{"formula": "NaCaPt₂Cd", "sg": "Imm2", "xc": "r²SCAN", "calculated Eg [eV]": 0.00}
{"formula": "HgGa₂O₂Se₂", "sg": "P2₁", "xc": "HSE", "calculated Eg [eV]": 1.26}
{"formula": "NaNiZr₂F₁₁", "sg": "C2/m", "xc": "r2SCAN+U", "calculated Eg [eV]": 5.48}
{"formula": "LiPO₂F₂", "sg": "P4₂mc", "xc": "DD-r2SCANH", "calculated Eg [eV]": 12.00}
{"formula": "NaCrH₄", "sg": "P2₁/c", "xc": "HSE", "calculated Eg [eV]": 2.56}
{"formula": "o-MoRuP", "case": "ISPIN = 1", "xc": "r²SCAN", "calculated Eg [eV]": 0.00, "experiment": "MoRuP (Co2P type, Pnma): band gap 0 eV (a metal, no gap)"}
{"formula": "Yb7Pb3H2", "sg": "I4/mmm", "xc": "r²SCAN", "calculated Eg [eV]": 0.00}
{"formula": "Nb2O3I4", "sg": "C2", "xc": "HSE06+D3", "calculated Eg [eV]": 1.41}
{"formula": "W₃Te₂Br₂", "sg": "R3", "xc": "HSE", "calculated Eg [eV]": 1.97}
{"formula": "ThMn₂SiC", "sg": "Cmcm", "xc": "r²SCAN", "calculated Eg [eV]": 0.00}
{"formula": "Tl₄CuO₂I₂", "sg": "Fmmm", "xc": "r2SCAN+rVV10", "calculated Eg [eV]": 1.06}
{"formula": "orthorhombic CsPbCl3", "sg": "Pnma", "xc": "HSE", "calculated Eg [eV]": 3.13}
{"formula": "LiBaSb", "sg": "P6₃/mmc", "xc": "DD-RSH-CAM with spin-orbit coupling", "calculated Eg [eV]": 1.13}
{"formula": "α-B₆O", "xc": "r²SCAN", "calculated Eg [eV]": 2.12}
{"formula": "Li₄MgSe₃", "sg": "Imm2", "xc": "DD-r2SCANH with spin-orbit coupling", "calculated Eg [eV]": 4.84}
{"formula": "Zn2Sc2(CN2)5", "sg": "P-1", "xc": "r2SCAN+D4", "calculated Eg [eV]": 2.61}
{"formula": "KNaCuAs", "sg": "Amm2", "xc": "HSE", "calculated Eg [eV]": 1.21}
{"formula": "Mg4Ni2PtO8", "sg": "I4/mmm", "xc": "r²SCAN", "calculated Eg [eV]": 2.32}
{"formula": "α-Bi₂Te₃", "xc": "HSE", "calculated Eg [eV]": 0.75, "experiment": "band gap 0.14 eV (300 K, optical absorption)"}
{"formula": "K₂LiScSb₂", "sg": "Ibam", "xc": "GGA-PBE", "calculated Eg [eV]": 0.84}
{"formula": "BeSO₄", "sg": "Cc", "xc": "HSE", "calculated Eg [eV]": 8.84}
{"formula": "CrO(SO₄)", "sg": "C2/c", "xc": "r2SCAN+rVV10", "calculated Eg [eV]": 0.00}
{"formula": "CsSnBr₂Cl", "sg": "Pnma", "case": "start: r²SCAN", "xc": "GW (G₀W₀@r2SCAN)", "calculated Eg [eV]": 2.07, "experiment": "CsSnBr2Cl (alloy, Pm-3m): band gap 2.1 eV (diffuse reflectance)"}
{"formula": "rock-salt CsH", "sg": "Fm-3m", "case": "start: HSE06", "xc": "GW (G₀W₀@HSE06)", "calculated Eg [eV]": 4.85, "experiment": "band gap 4.4 eV (at zero pressure)"}
{"formula": "KNaPtTe₂", "sg": "Pmmn", "xc": "HSE", "calculated Eg [eV]": 1.23}
{"formula": "CrSeCl", "sg": "I4₁md", "xc": "r²SCAN", "calculated Eg [eV]": 1.61}
{"formula": "BiSI", "sg": "Pnma", "xc": "HSE", "calculated Eg [eV]": 2.47, "experiment": "BiSI (orthorhombic, Pnma): band gap 1.53 eV (nanostructure, diffuse reflectance)"}
{"formula": "LaIrSe₃", "sg": "Pnma", "xc": "r2SCAN+rVV10", "calculated Eg [eV]": 0.71}
{"formula": "PtIF", "sg": "Pc", "xc": "HSE", "calculated Eg [eV]": 1.59}
{"formula": "K₂TiTeS₂", "sg": "Cmcm", "xc": "HSEsol", "calculated Eg [eV]": 1.37}
{"formula": "brannerite CdV₂O₆", "xc": "HSE", "calculated Eg [eV]": 3.62}
{"formula": "Zr₅N₄Se₄", "sg": "P2/m", "xc": "HSE", "calculated Eg [eV]": 0.85}